When HfPt2Se4Te2 in Cm ((001)-plane biaxial strain: +2%) is calculated with DFT (LDA), the calculated band gap is 0.0 eV.
When Y2ScCu9 in R-3m is calculated with DFT-r2SCAN, the calculated band gap is 0.0 eV.
We ran DFT-HSE06 on Pb4SnSe2Te3 in Imm2 (+3% biaxial strain in the (010) plane) and found that its calculated band gap is 0.9 eV.
When WSSe in P3m1 (+1.5% biaxial strain in the (0001) plane) is calculated with r2SCAN+D3(BJ), the calculated band gap is 0.3 eV. In experiments on WSSe (R3m), the optical gap is 1.84 eV (film, 1 layer, photoluminescence band centre).
When CoN in Fm-3m is calculated with HSE12s (remark: doubtful), the calculated band gap is 0.5 eV.
We ran DFT-HSE06 on CsMg3ZnSbAs2 in Pmm2 and found that its calculated band gap is 1.4 eV.
When Cd2ZnS2Te in P3m1 (-1.5% strain applied along the [1-100] axis) is calculated with DFT-PBEsol, the calculated band gap is 0.0 eV.
When MnIr2In4 in R-3m is calculated with HSE12s (remark: not the ground state), the calculated band gap is 0.0 eV.